DFT results

SevenNet-0 (machine-learned potential) run on MgRuP2 [R3m, no. 160] (remark: doubtful: it relaxed to a cell whose proportions differ from the given one's by over 8%) finished: volume = 17.1 Å³ per atom
GGA-PBEsol run on K4CuAlF8 [C2/m] finished: volume = 15.6 Å³ per atom
MACE-MPA-0 (machine-learned potential) run on ordered SnS1.25Se0.75 [R3m, no. 160], biaxial ε∥ = +0.8%, (0001) plane finished: volume = 25.7 Å³ per atom
GFN1-xTB (tight binding) run on Ti2CN [R-3m, no. 166], biaxial ε∥ = -2%, (0001) plane finished: volume = 9.3 Å³ per atom
rev-vdW-DF2 run on TaCl2I2 [Immm, no. 71] finished: volume = 29.9 Å³ per atom
PET-MAD-S 1.6 (machine-learned potential) run on ordered Mg0.5Cd0.5Sn0.5Ge0.5O3 [R3, no. 146], -1% uniaxial strain parallel to [1-100] finished: volume = 10.9 Å³ per atom
MACE-MPA-0+D3(BJ) (machine-learned potential) run on InPO4 [I4_1/amd, no. 141] finished: volume = 11.2 Å³ per atom; vs expt.: InPO4 (Cmcm): volume 11.75 Å³/atom (diffraction)
PET-OMat-S (machine-learned potential) run on Pd2Si [Fm-3m, no. 225], biaxial ε∥ = +0.5%, (001) plane finished: volume = 15.7 Å³ per atom; vs expt.: unstrained Pd2Si (P-62m): volume 13.94 Å³/atom (diffraction)